Computed values

r²SCANh gives Sn7RuO16 (R-3) a net moment of 0.00 μB/atom.
r²SCAN+rVV10 predicts that CsLi2PSe4 (I-42m) has a calculated band gap of 1.91 eV.
DFT (r2SCAN) predicts that the (010) surface of AgMg2InSe4 (Cm) has a surface energy of 0.41 J/m2.
DFT (r2SCAN) predicts that YRh2Si2 (I4/mmm) has a shear modulus of 96 GPa and a Young's modulus of 242 GPa.
DFT (r2SCAN) predicts that the (100) surface of PdSb2 (Pa-3) has a surface energy of 0.61 J/m2.
DFT (r2SCAN) predicts that CaHf4N6 (C2/m) has a volume of 13.0 Å³/atom.
DFT (r2SCAN) predicts that a HfTi5N5(1 3 1) slab (Cm) (slab: large) has an adsorption energy of F by r2SCAN of -2.314 eV.
In experiments on UIr (P21/c), the band gap is 0 eV (a metal, no gap). DFT (r2SCAN) predicts that UIr (Cmcm) has a calculated band gap of 0.00 eV.
r²SCAN+rVV10 gives ScIn3S6 (I4_1/amd) (elements: metals) an energy of the cheapest swap of two unlike atoms of -0.05 eV.
DFT (r2SCAN) gives a Nb2S(0 0 1) slab (P4/nmm) a work function of 4.12 eV.
r²SCAN+U gives ludwigite Ni5SnO4(BO3)2 a bulk modulus of 181 GPa.
DFT (r2SCAN) predicts that ZnGa2GeN4 (I-42m) has a density of 6.07 g/cm³, an energy above competing phases of 6 meV/atom and a cohesive energy of 4.23 eV/atom.
r²SCAN+U+rVV10 predicts that MnVOF5·4H2O (P21) has a bulk modulus of 22 GPa.
DFT (r2SCAN) predicts that a single zinc impurity atom in Co3Ir (Pm-3m) has a heat of solution of Zn of -0.17 eV, a heat of solution of Zn at saturation of 0.31 eV and a change of volume by one atom of Zn of 1.7 Å³.
hybrid DFT (HSE06) gives Sr2ErBiO6 (P21/c) an energy of formation of -2.49 eV/atom.
DFT (r2SCAN) gives LiAg40Au15 (P1) a bulk modulus of 112 GPa.
r²SCAN+rVV10 predicts that Pd2BiTe (P-6m2) has a density of 10.43 g/cm³, an energy above competing phases of -7 meV/atom, a cohesive energy of 3.85 eV/atom and a states at Fermi level of 0.46 per eV per atom.
DFT (r2SCAN) predicts that Rh2SnAs (Pmn2_1) has a volume of 16.9 Å³/atom.
DFT (r2SCAN) gives a ThFe2Co3(1 3 0) slab (Cmmm) a surface energy of 1.86 J/m2.
DFT (r2SCAN) predicts that a neutral cadmium vacancy defect (Vac_Cd) in KAuCd2 (Cmcm) (Cd-rich growth conditions) has a defect formation energy of 0.60 eV.
DFT (r2SCAN) predicts that Lu2RhHg (P4/mmm) has a net moment of 0.00 μB/atom.
r²SCAN+D4 predicts that Li2C2O2N8·4H2O (P-1) has a bulk modulus of 29 GPa.
DFT (r2SCAN) gives the (0001) surface of EuYIn (P63/mmc) a work function of 2.41 eV.
r²SCAN+rVV10 predicts that KBi2CuS4 (Cmc2_1) has an energy of formation of -0.66 eV/atom.
RPBE gives the (001) surface of TlCu6S4 (I4/mmm) (remark: on (001), next to S) an energy of O2's fragments side by side in RPBE of -0.76 eV.
DFT (r2SCAN) gives V3Mn3Si2 (R32) a density of 6.45 g/cm³, an energy above competing phases of 33 meV/atom, a cohesive energy of 4.52 eV/atom and a states at Fermi level of 0.65 per eV per atom.
r²SCAN+rVV10 predicts that Sc5Ga2Sb (I4/mcm) has a shear modulus of 45 GPa and a Young's modulus of 114 GPa.
r²SCAN+D4 gives ScSbSe3 (R3m) an energy of formation of -1.09 eV/atom.
DFT (r2SCAN) predicts that a Mg3InN(1 1 1) slab (Pm-3m) has a work function of 4.13 eV.
r²SCAN+U predicts that Pb5Ti5O14 (P1) has a net moment of 0.00 μB/atom.
hybrid DFT (HSE06) predicts that BiAuO2 (Cmcm) has an energy of formation of -0.63 eV/atom.
DFT (r2SCAN) predicts that the (110) surface of Ta2Ni3 (P4/nmm) has an adsorption energy of whole CH4 in r2SCAN of -0.23 eV.